According to r²SCAN+D3(BJ), C4H6N2O4 in P-1 (at 2 GPa) has a lattice parameter a of 5.278 Å, a b-axis lattice constant of 6.891 Å, a unit-cell parameter c of 7.873 Å, a mass per unit volume of 1.902 g/cc, a mean nearest-neighbour distance of 1.130 Å and a shortest bond length from C to its first coordination sphere of 1.082 Å. Experiment gives C4H6N2O4 (P-1) a = 5.503, b = 7.058, c = 8.272 Å (single crystal, 150 K, single-crystal X-ray diffraction, on the paper's own axes).